| Crystal | Space group | Case | Functional | Remark | Result | experiment |
|---|---|---|---|---|---|---|
| SnAgPd3 | R3m, no. 160 | - | PET-OMat-S (machine-learned potential) | without LO-TO splitting | highest zone-center phonon frequency 192 cm-1 | - |
| Cu3Mn3PSb2 | P3m1 | - | SevenNet-0 (machine-learned potential) | without LO-TO splitting | highest zone-center phonon frequency 256 cm-1 | - |
| BiMg | P-6m2, no. 187 | ε_biax = +2% in the (0001) plane | DFT-LDA | - | lowest optical phonon at the zone centre (negative if imaginary) 127.8 cm⁻¹ | - |
| VNbO5 | Cm, no. 8 | ε_biax = -1.2% in the (001) plane | PET-MAD-S 1.6 (machine-learned potential) | - | volume 13.0 Å³/atom | - |
| CuCdO2 | P4/mmm, no. 123 | - | CHGNet 0.3.0 (machine-learned potential) | - | elastic constant C44 36.05 GPa; Poisson's ratio (Hill average) 0.380; longitudinal speed of sound in a polycrystal 5.020 km/s; transverse speed of sound in a polycrystal 2.212 km/s; elastic Debye temperature 326.8 K | - |
| Al4PAs3 | R3m | - | MACE-MPA-0 (machine-learned potential) | - | bulk modulus 87 GPa | - |
| Ga2InSb3 | I-4m2, no. 119 | - | PET-OMat-S (machine-learned potential) | - | shear modulus (Hill average) 22.51 GPa; Young's modulus (Hill average) 56.86 GPa; elastic constant C11 72.81 GPa; elastic constant C12 15.87 GPa; elastic constant C13 30.64 GPa; elastic constant C33 60.30 GPa | - |
| rocksalt LiH | - | +3% [110] uniaxial strain | DFT (PBE) | without LO-TO splitting | highest zone-center phonon frequency 632 cm-1 | unstrained LiH (Fm-3m): highest zone-centre phonon 592 cm⁻¹ (zone-centre TO phonon) |
| NbMoS2Se2 | P3m1 | -0.8% biaxial strain in the (0001) plane | DFT (PBEsol) | - | density of states within about 0.2 eV of the Fermi level 0.463 states/eV per atom | - |
| LaMnCrIr2As12 | P-1 | - | DFT (PBE) | - | formation energy -0.43 eV/atom | - |
| ordered Cd0.5Zn0.5S | P3m1, no. 156 | - | DFT-LDA | - | hole mass (harmonic mean over directions) 0.358 m_e | - |
| ordered Cd0.75Zn0.25O | Pmm2, no. 25 | - | DFT (PBEsol) | - | volume 14.4 Å³/atom | - |
| B2TaNbO8 | I-4m2 | - | DFT-LDA | - | elastic constant C13 196.6 GPa; elastic constant C33 659.2 GPa; elastic constant C44 165.0 GPa; Poisson's ratio (Hill average) 0.266; longitudinal speed of sound in a polycrystal 8.819 km/s; transverse speed of sound in a polycrystal 4.979 km/s | - |
| Tl3Zn3Nd2 | Pmmm, no. 47 | ε_biax = -1.6% in the (010) plane | DFT (PBE) | - | lattice constant a 4.445 Å; lattice constant b 4.789 Å; lattice constant c 9.239 Å; density 9.269 g/cm³; mean distance to the nearest neighbour 3.181 Å; shortest distance from Zn to its first shell of neighbours 3.153 Å | - |
| MnS | I-4m2, no. 119 | - | r2SCAN meta-GGA | doubtful | mean electron effective mass 1.47 m_e | - |
| barium monoferrite (Fe2BaS4) | - | (001) biaxial strain, ε∥ = +2.4%, ε⊥ = 0 | DFT (PBE) | - | net magnetic moment 0.00 μB/atom | - |
| GeGa2Te4 | R-3m, no. 166 | lattice parameters set to GeSb2Te4 values | rVV10 | - | lowest optical phonon at the zone centre (negative if imaginary) -77.34 cm⁻¹ | - |
| Cr2CoO4 spinel | - | ε_biax = -0.8% in the (001) plane | DFT (PBEsol) | - | volume 10.2 Å³/atom | unstrained Cr2CoO4 (Fd-3m): volume 10.34 Å³/atom (diffraction) |
| TiS | R-3m, no. 166 | - | DFT (PBE) | - | lattice constant a 3.447 Å; lattice constant c 26.67 Å; density 4.354 g/cm³; mean distance to the nearest neighbour 2.435 Å; shortest distance from Ti to another atom 2.372 Å | a = 3.42, c = 26.5 Å (TiS (R9,9) type); TiS (P63/mmc): density 4.57 g/cm³ (x-ray) |
| BiTlSe2 | R-3m, no. 166 | ε_biax = +2% in the (0001) plane | r2SCAN+rVV10 | - | volume 30.0 Å³/atom | - |
| SnNb2S6 | P-3m1 | - | rev-vdW-DF2 | - | calculated band gap 0.00 eV | - |
| cubic GaAs | - | (001) biaxial strain, ε∥ = -2.4%, ε⊥ = 0 | Tersoff (force field) | - | energy relative to the unstrained cell 14.86 meV/atom; mean in-plane stress, positive in tension -4.638 GPa | - |
| cubic perovskite MnRbF3 | Pm-3m, no. 221 | - | DFT-LDA | - | formation energy -2.58 eV/atom | - |
| Suzuki-type CdNa6Cl8 | - | - | DFT-LDA | doubtful: it includes the strain energy of another functional's geometry | formation energy -1.83 eV/atom | - |